Computed values

With DFT-PBEsol, we obtain for tetragonal HSTb (space group P4/nmm) a formation energy from the elements of -1.5 eV/atom.
Calculations on tetragonal AuCuGe2Sr (space group I-4m2) (+0.75% (001) biaxial strain) with PET-OMat-S (machine-learned potential) yield a lowest ω_opt(Γ) (< 0 if imaginary) of 22.61 cm^-1.
With DFT-r2SCAN, we obtain for orthorhombic IrTi (space group Pnma) a near-Fermi-level density of states (DOS, window half-width ≈ 0.2 eV) of 0.814 states/eV per atom.
Calculations on tetragonal Ga2S3 (gallium(III) sulfide) (space group I41md) with DFT-PBEsol yield a volume per atom of 24 A^3/atom. Experiment gives Ga2S3 (Cc) a volume of 21.34 Å³/atom (294 K, diffraction).
Calculations on SrCa2I6 (space group P-6) with DFT (LDA) (remark: doubtful) yield an orientationally averaged effective hole mass (harmonic average) of 0.764 m_e.
With DFT-HSE06, we obtain for cubic AlCoMn2 (space group F-43m) (-1.5% (110) biaxial strain) (remark: doubtful: the run may have ended in a false, metastable or unconverged electronic or spin state) a net spin moment of 2.0 μ_B/atom. In experiments on unstrained AlCoMn2 (F-43m), the saturation moment per atom is 0.5 μB (polycrystal, 5 K, SQUID magnetometry).
Calculations on LiScAlBiO6 (space group R3) (-3% uniaxial strain along [1-100]) with DFT-r2SCAN yield a static dielectric constant κ of 14.
Calculations on monoclinic ordered AlP0.5As0.5 (space group P21/m) with DFT (LDA) yield a bulk modulus B of 74 GPa.
Calculations on trigonal As2C2HfW3 (space group P3m1) with vdW-DF3-opt1 yield a near-Fermi-level density of states (DOS, window half-width ≈ 0.2 eV) of 0.478 states/eV per atom.
Calculations on hexagonal ordered GaTe0.5Se0.5 (space group P-6m2) (under uniaxial strain of +1.2% in the [11-20] direction) with GW (G₀W₀@r2SCAN) yield a computed minimum direct band gap of 1.208 eV. As measured, GaTe0.5Se0.5 (alloy, monoclinic, C2/m) has a band gap of 1.8 eV (nanostructure, photoluminescence).
Calculations on half-Heusler titanium nickel tin with PET-OMAD-S (machine-learned potential) (remark: without LO-TO splitting) yield a maximum zone-center phonon frequency (no LO-TO splitting) of 252 cm^-1. In experiments on it, the highest zone-centre phonon is 255 cm⁻¹ (Raman spectroscopy).
Calculations on cubic AlNbO4 (aluminum niobate) (space group F-43m) with DFT-HSE06 yield a unit cell dimension a of 8.249 Å, a ρ of 2.176 g/cc and an average nearest-neighbor distance of 1.760 Å.
With DFT-HSE06, we obtain for trigonal ordered WSe1.25Te0.75 (space group P3m1) (under uniaxial strain of +2% in the [1-100] direction) a computed Eg of 0.7 eV.
With SCAN, we obtain for tetragonal InSc (space group P4/mmm) (remark: doubtful) an average Fermi velocity of 3.122 10⁵ m/s.
With DFT-r2SCAN, we obtain for Mg2CdZnSe4 (space group Cm) (+1.6% biaxial strain in the (001) plane) a static dielectric constant κ of 8.
With DFT-PBEsol, we obtain for tetragonal MoNb2 (space group I4/mmm) a lowest ω_opt(Γ) (< 0 if imaginary) of 188.7 cm^-1, an ab-plane electron-phonon resistivity at 300 K of 7.655 uOhm cm, a phonon-limited resistivity along the c axis at 300 K of 9.774 uOhm cm, an electron-phonon coupling strength λ of 0.502 and an electron mean free path at 300 K of 7.996 nm.